| Crystal | Symmetry | System | Theory | Volume [Å³ per atom] | experimental value |
|---|---|---|---|---|---|
| TeBr3 | Cm | under an applied pressure of 0.5 GPa | HSE06+D3 | 34.4 | - |
| CaIr2O6 | P-31m | - | MACE-MPA-0 (machine-learned potential) | 13.6 | - |
| CdAs2 (cadmium diarsenide) | P43212 | - | r2SCAN | 27.5 | - |
| Ga2SiS | I-42d | +1% uniaxial strain along [100] | HSE06 | 21.8 | - |
| LaPdSi | I41md | - | HSE06 | 22.3 | - |
| ZnAsI | Cmcm | - | HSE06+D3(BJ) | 28.2 | - |
| Sc3Ni | Immm | - | PET-OMat-S (machine-learned potential) | 20.1 | - |
| MoAlSi | Fdd2 | - | PBEsol | 14.1 | - |
| ZrTe (zirconium monotelluride) | P-6m2 | - | LDA | 22.6 | volume 23.68 Å³/atom (diffraction) |
| MnOsAl | P4/nmm | uniaxially strained by -2% along [100] | PET-OMat-S (machine-learned potential) | 12.8 | - |
| CoPdZn10 | C2/m | - | r2SCAN | 13.4 | - |
| BaCaBeSb2 | Cmc21 | - | PET-OMat-S (machine-learned potential) | 30.4 | - |
| SrCaSnO4 | Pmc21 | - | MACE-MPA-0 (machine-learned potential) | 14.4 | - |
| Cs2PdClBr3 | Amm2 | - | BLYP | 45.4 | - |
| Mg2IrPtCu4 | I4/mmm | - | HSE06 | 13.7 | - |
| ordered CdBeS1.5Se0.5 | R3m | - | PBEsol | 19.9 | - |
| LaY3 | P-6m2 | - | PBEsol | 32.2 | - |
| MgPtIn | F-43m | - | LDA | 20.3 | - |
| CdGePBi | I212121 | - | HSE06 | 27.9 | - |
| MgHf2C | R-3m | - | HSE06 | 18.1 | - |
| HfZrS4 | C2/m | -4.5% uniaxial strain along [010] | rev-vdW-DF2 | 22.3 | - |
| MgGeO3 (magnesium metagermanate) | R32 | - | PET-OMAD-S (machine-learned potential) | 9.7 | MgGeO3 (C2/c): volume 10.88 Å³/atom (293 K, diffraction) |
| Si2ClF5 | I4mm | - | r2SCAN | 20.7 | - |
| ordered InP0.8Sb0.2 | R3m | - | GAM | 28.5 | - |
| Ru2Ni4AlGe5 | I4/mmm | - | PET-OMat-S (machine-learned potential) | 13.1 | - |
| GaBrI2 | C2/m | under an applied pressure of 3 GPa | HSE06+D3 | 33.8 | - |
| ordered Sr2PBr0.5I0.5 | R-3m | - | PET-OMat-S (machine-learned potential) | 33.8 | - |
| YCu4Zn2 | I4/mmm | +2.25% biaxial strain in the (001) plane | HSE06 | 15.5 | - |
| WAgGa | P4/nmm | - | HSE06 | 16.3 | - |
| AgTl3As2Se2 | P-4m2 | - | PBEsol | 29.4 | - |
| VCrNi8 | P4/m | (001) plane strained biaxially by -1.2% | r2SCAN | 10.5 | - |
| CsMg4P3 | P4/mmm | - | r2SCAN | 25.3 | - |